rutile-type VF2: theory against experiment

Density: calculated: r²SCAN 3.98 g/cm³; r2SCAN+rVV10 4.02 g/cm³; r2SCAN+U+rVV10 3.98 g/cm³; r2SCAN+U 3.94 g/cm³; PBE 3.854 g/cm³; PBEsol 4.059 g/cm³ | lab: 3.96 g/cm³ (293 K)
Néel temperature: calculated: r2SCAN+U 4.1 K | lab: 7 K
Lattice constant c: calculated: PBEsol 3.238 Å; PBE 3.286 Å | lab: 3.24 Å (rutile, X-ray diffraction); 3.237 Å (rutile); 3.235 Å (rutile)
Volume: calculated: CHGNet 0.3.0 (machine-learned potential) 13.19 Å³/atom; RPBE 13.42 Å³/atom; r2SCAN+U+rVV10 12.37 Å³/atom; LDA 11.56 Å³/atom; WC 12.14 Å³/atom; r2SCAN+rVV10 12.24 Å³/atom; PBE+U 13.28 Å³/atom; PET-OMat-S (machine-learned potential) 13.23 Å³/atom; r²SCAN 12.38 Å³/atom; PBEsol 12.05 Å³/atom; PW91 12.73 Å³/atom; r2SCAN+U 12.51 Å³/atom; PBE 12.77 Å³/atom; MACE-MPA-0 (machine-learned potential) 13.02 Å³/atom | lab: 12.44 Å³/atom (diffraction)
Curie-Weiss temperature: calculated: r2SCAN+U+rVV10 fit to orders -21 K; r2SCAN+U -20 K | lab: -80 K (tetragonal)
Lattice constant a: calculated: PBE 4.829 Å; PBEsol 4.726 Å | lab: 4.803 Å (rutile); 4.8 Å (rutile, X-ray diffraction); 4.804 Å (rutile)